DFT results

Task: estimate the PET-OMat-S (machine-learned potential) result for PtIrGeSi(010) surface (space group P2₁/m) (film thickness 3.6 Å).
Answer: surface formation energy 1.07 J/m2

Task: estimate the PET-OMAD-S+D3(BJ) (machine-learned potential) result for Cd₂AsI (space group P3m1).
Answer: G_VRH 8.53 GPa, VRH-averaged elastic modulus E 23.50 GPa, C11 69.82 GPa, C12 42.09 GPa, C13 9.78 GPa and C33 44.55 GPa

Task: estimate the LDA result for a (10-10) film of Fe2Ni (about 10 Å thick ({211} on the underlying cubic axes), with Al for the outermost Fe).
Answer: D(E) averaged from about 0.2 eV below to about 0.2 eV above EF 1.045 states/eV per atom, spin polarization near EF -34.55 % and largest local spin magnetic moment μ_spin 2.151 Bohr magnetons

Task: estimate the PBEsol result for the (001) surface of AlTaO4 (space group P2/c) (7.3 Å film).
Answer: surface formation energy 1.71 J/m2

Q: What does PBEsol give for ordered Zn₀.₇₅Cd₀.₂₅SeO₃ (space group P1̄)?
A: The mean atomic volume is 11.8 Å³ per atom.

Q: What does PBE give for ordered Mg₀.₇₅Zn₀.₂₅O(100) surface (space group I4/mmm) (film thickness 4.3 Å)?
A: The average nearest-neighbour interatomic distance is 2.121 Å, the height difference between the highest and lowest nuclei in the film is 2.332 Å and the closest atom–atom distance is 2.115 Å.

Task: estimate the LDA result for O substituting for N (O_{N}) (site 1 of 8) in Ge₂SiN₄ (space group Pm) (1 out of 16) (remark: doubtful: the moment doesn't fit the electron count, so bands are partly filled on this k-mesh).
Answer: net magnetic moment of the simulation cell (spin only) 0.544 Bohr magnetons and largest local spin magnetic moment μ_spin 0.147 Bohr magnetons

Task: estimate the PBE result for the (001) surface of CoCu (space group P2/m) (6.1 Å film).
Answer: vacuum work function 4.87 eV

Task: estimate the LDA result for a two-dimensional crystal of HfO₂.
Answer: electron affinity χ 3.46 eV

Task: estimate the BLYP result for Cu substituting for Mg (site 1 of 2) in Mg2SnSiN4 (space group I-4) (1 in 8) (remark: doubtful).
Answer: net magnetic moment of the simulation cell (spin only) 0.111 Bohr magnetons and largest local spin magnetic moment μ_spin 0.053 Bohr magnetons

Task: estimate the PBE result for ordered Mg₀.₅Cd₀.₅Te(112̄0) surface (space group P3m1) (film thickness 9.3 Å).
Answer: average nearest-neighbour interatomic distance 2.782 Å, height difference between the highest and lowest nuclei in the film 7.461 Å and closest atom–atom distance 2.744 Å

Task: estimate the HSE06@PBE result for a sheet of H2CdO2 (space group P-3m1) (2 layers).
Answer: calculated energy gap 3.64 eV
In experiments on H2CdO2 (P-3m1), the band gap is 4.45 eV (nanostructure, 40 nm, optical absorption).

Q: What does HSE06@PBE give for ordered Ge₀.₅Sn₀.₅O₂ (space group Cmmm)?
A: The calculated lowest direct band-gap energy E_dir is 2.762 eV.

Q: What does PBEsol give for Cs4Pb4BrCl11 (space group Pm)?
A: The calculated energy gap is 3.06 eV.

Task: estimate the PBE result for Li2AuP (space group P63/mmc) (remark: without LO-TO splitting).
Answer: highest-frequency Γ mode without LO–TO splitting 424 1/cm

Task: estimate the PET-MAD-S 1.6 (machine-learned potential) result for ordered Ge₀.₅Si₀.₅C(112̄0) surface (space group R3m) (film thickness 4.7 Å).
Answer: surface formation energy 1.94 J/m2